Formula & Symmetry & System & Theory & Remark & Result & experiment \\
\hline
ScZn8In7P8S8 & R3m & - & B3LYP & - & theoretical band gap 1.9 eV & - \\
Sr2CaF6 & P-3m1 & - & r2SCAN+rVV10 & - & calculated density 4.03 g/cm³; E$_{hull}$ (compound itself excluded from the hull) 12 meV atom⁻¹; E$_{coh}$ per atom 5.54 eV per atom & - \\
AsO$_{3}$Pr & P2$_{1}$/c & - & HSE06 hybrid DFT & 4f levels left out & theoretical band gap 4.3 eV & - \\
Al$_{2}$PSb & I$\bar{4}$2d & - & HSE06+D3 & - & theoretical band gap 1.7 eV & - \\
Bi$_{2}$Ca$_{4}$O$_{9}$ & P$\bar{3}$c1 & neutral $\mathrm{V_{Bi}}$, Bi-rich limit & r2SCAN meta-GGA & - & formation energy 8.0 eV & - \\
Ca$_{2}$GePt$_{2}$ & C2/c & - & DFT-LDA & - & calculated density 9.04 g/cm³; E$_{hull}$ (compound itself excluded from the hull) -26 meV atom⁻¹; N(E$_{F}$) 0.50 per eV per atom & - \\
BeGe$_{16}$P$_{32}$Zn$_{15}$ & I$\bar{4}$ & - & HSE06 hybrid DFT & - & theoretical band gap 1.9 eV & - \\
B20 NiSi & - & $\mathrm{Co_{i}}$ & r2SCAN meta-GGA & - & ΔM$_{tot}$ of the cell on adding one Co atom 0.00 μB & - \\
Sn6SiO8 & F-43m & - & HSE06 with spin-orbit coupling where it matters, over all directions & - & effective mass of electrons 0.49 m₀ & - \\
CoCuSn$_{2}$Zr$_{2}$ & P3m1 & - & r2SCAN+rVV10 & - & calculated density 8.13 g/cm³; E$_{hull}$ (compound itself excluded from the hull) -11 meV atom⁻¹; E$_{coh}$ per atom 5.16 eV per atom; N(E$_{F}$) 0.08 per eV per atom & - \\
Cu$_{9}$Ni$_{4}$Sc$_{11}$ & P4/mmm & - & r2SCAN+rVV10 & - & mean specific surface energy of the Wulff polyhedron 1.66 J m⁻²; surface area fraction of the dominant form on the equilibrium crystal shape 38 %; Wulff shape flatness 1; equilibrium crystal shape (ECS) elongation 1.02; Wadell sphericity of the Wulff polyhedron 0.93; energy of formation of a 5 nm nanocrystal -0.104 eV per atom & - \\
O$_{3}$Sc$_{2}$ & R$\bar{3}$c & $\mathrm{Co_{i}}$ & r2SCAN, against HSE06's band edges & - & deepest defect level measured from the nearest band edge 2.97 eV & - \\
C$_{2}$O$_{4}$Sn & C2/c & - & HSE06 hybrid DFT & - & theoretical band gap 3.8 eV & - \\
La$_{3}$Pd$_{4}$ & R$\bar{3}$ & (10$\bar{1}$0) facet & DFT (PBEsol) & - & work function 2.8 eV & - \\
ScTe & P6$_{3}$/mmc & - & DFT (PBEsol) & - & bulk modulus K 72 GPa & - \\
CuHf$_{5}$Pb$_{3}$ & P6$_{3}$/mcm & (10$\bar{1}$0) facet & r2SCAN meta-GGA & on (10−10), with the saddle 0.41 eV below the gas & E$_{a}$(H$_{2}$O(g) dissociative adsorption, r2SCAN) 0.00 eV & - \\
C$_{2}$HfTa & R$\bar{3}$m & - & r2SCAN+rVV10 & - & formation enthalpy -1.0 eV per atom & - \\
Ge$_{8}$Mg$_{7}$O$_{24}$Sn & R3 & ISPIN = 1 & r2SCAN+U & - & formation enthalpy -2.3 eV per atom & - \\
Ag2ZnSnS4 & I-42m & - & HSE06 hybrid DFT & - & formation enthalpy -0.5 eV per atom & - \\
Cu$_{2}$K$_{2}$SnTe$_{4}$ & Fmm2 & - & r2SCAN+rVV10 & - & calculated density 5.33 g/cm³; E$_{hull}$ (compound itself excluded from the hull) 21 meV atom⁻¹; E$_{coh}$ per atom 3.18 eV per atom & - \\
Ag2PbSeS2 & Cmc21 & - & HSE06 with spin-orbit coupling & - & bandgap calculated using HSE06 with SOC 0.24 eV & - \\
MgNi$_{2}$O$_{4}$ & I4$_{1}$/amd & - & r2SCAN+U & - & bulk modulus K 168 GPa & - \\
AuCuS & Cmme & - & r2SCAN meta-GGA & - & formation enthalpy -0.1 eV per atom & - \\
LaTe$_{2}$ & Pma2 & - & r2SCAN+rVV10 & - & V/N 32 Å3/atom & LaTe2 (P4/nmm): volume 31.74 Å³/atom (diffraction) \\